spinel ZnIn2O4 (Fd-3m), +2% uniaxial strain along [111] | GGA-PBE | computed smallest direct gap 1.115 eV
CsVBr3 (P63/mmc), +3% biaxial strain in the (10-10) plane | RPBE (remark: not the ground state) | largest spin moment on one atom 2.507 μB [measured: unstrained CsVBr3 (P63/mmc): ordered moment 1.87 μB (for V, at a low temperature, by neutron scattering)]
Ta₂CSi (#166) | vdW-DF-cx | density of states within about 0.2 eV of the Fermi level 0.652 states/eV per atom | mean Fermi velocity 5.238 10⁵ m/s
Hf₄CN₃ (#221) | GGA-PBE | volume 12.0 Å³/atom
Na₄BaS₂Br₂ (#123), keeping the Na₄BaS₂I₂ lattice | GGA-PBEsol | mean distance to the nearest neighbour 2.884 Å | mean distance from the Br site to its first shell of neighbours 3.340 Å
Sc4YN5 (C2/m) | GGA-PBE | formation energy -1.82 eV/atom
CsO (cesium peroxide) (#71), +3% [001] uniaxial strain | GGA-PBEsol | electron effective mass 0.59 m_e
HfRh₃ (#221) | DFT-LDA | bulk modulus 266 GPa
CsSrWNbO6 (F-43m) | TPSS | density of states within about 0.2 eV of the Fermi level 0.244 states/eV per atom
Ca₂TiNbO₆ (#123) | SevenNet-l3i5 (machine-learned potential) | lowest optical phonon at the zone centre (negative if imaginary) -92.91 cm⁻¹
CuScAsCl, sheet | r2SCAN meta-GGA | computed band gap 0.00 eV
WMo₃Se₅Te₃ (#156), under 4 GPa | rev-vdW-DF2 | change in volume -6.847 %
PtNi₃Si₄ (#4), +1.5% [001] uniaxial strain | MACE-MPA-0 (machine-learned potential) | volume 13.0 Å³/atom
SiGe₃N₄O₂ (#1), uniaxial ε_[010] = +1.6%, ε_⊥ = 0 | GGA-PBE | mean distance to the nearest neighbour 1.750 Å | shortest distance from Si to its first shell of neighbours 1.645 Å | longest distance from Si to its first shell of neighbours 1.755 Å
MoSeS (molybdenum sulfide selenide) (#164) | GLLB-SC | computed smallest direct gap 0.957 eV
MnFe₃Pt₄ (#139) | revTPSS (remark: not the ground state) | density of states within about 0.2 eV of the Fermi level 0.864 states/eV per atom | spin polarisation near the Fermi level -43.16 % | largest spin moment on one atom 3.526 μB
In₆N₅P (#156) | DFT-LDA | density of states within about 0.4 eV of the Fermi level 0.069 states/eV per atom
MoSeTe (#187), P6̄m2 ordering, 7% unlike pairs | rev-vdW-DF2 | electron effective mass 0.64 m_e
YTaO₄ (yttrium tantalate) (#115), under 2.5 GPa | AM05 | volume 11.1 Å³/atom [measured: YTaO4 (P2/c) at ambient pressure: volume 12.22 Å³/atom (diffraction)]
Al4NPAs2 (Cm) | GGA-PBE | density 3.322 g/cm³ | mean distance to the nearest neighbour 2.175 Å | lattice constant a 12.48 Å | lattice constant b 3.780 Å | lattice constant c 6.535 Å | β of the conventional cell 100.9 °
MoReSe4 (P-6m2) | GGA-PBE | density of states within about 0.2 eV of the Fermi level 0.613 states/eV per atom
Sn₂ZnCd₃SSe₅ (#156) | PET-OMAD-S (machine-learned potential) | lowest optical phonon at the zone centre (negative if imaginary) -30.83 cm⁻¹
CuAsF₄ (#166) | TPSS | electron effective mass 1.13 m_e
CoAuSi4 (R-3m), +0.8% biaxial strain in the (10-10) plane | PET-OMAD-S (machine-learned potential) | volume 14.9 Å³/atom